{"formula": "LiYI4", "sg": "P2/m", "xc": "HSE06+D3", "volume [Å³ per atom]": 38}
{"formula": "CoPd₆PtSi₈", "sg": "Pm, no. 6", "xc": "MACE-MPA-0 (machine-learned potential)", "volume [Å³ per atom]": 14}
{"formula": "D03 AlCu₃", "xc": "EAM (force field)", "volume [Å³ per atom]": 11}
{"formula": "Cd₇STe₆", "sg": "R3m, no. 160", "case": "(0001) plane strained biaxially by -0.5%", "xc": "DFT-PBEsol", "volume [Å³ per atom]": 33}
{"formula": "β-SiZr", "case": "uniaxial strain ε = +1.5% along [100]", "xc": "r²SCAN-L", "volume [Å³ per atom]": 18, "measured": "unstrained SiZr (Cmcm): volume 17.49 Å³/atom (diffraction)"}
{"formula": "NiAs-type ScTe", "sg": "P63/mmc", "case": "-1.5% biaxial strain in the (10-10) plane", "xc": "vdW-DF3-opt1", "volume [Å³ per atom]": 24}
{"formula": "Co₄Mn₂Pd₃", "sg": "C2/m, no. 12", "xc": "PET-OMat-S (machine-learned potential)", "volume [Å³ per atom]": 13}
{"formula": "BiGeSbTe₄", "sg": "Cm, no. 8", "case": "(100) plane strained biaxially by -1.2%", "xc": "rev-vdW-DF2", "volume [Å³ per atom]": 32}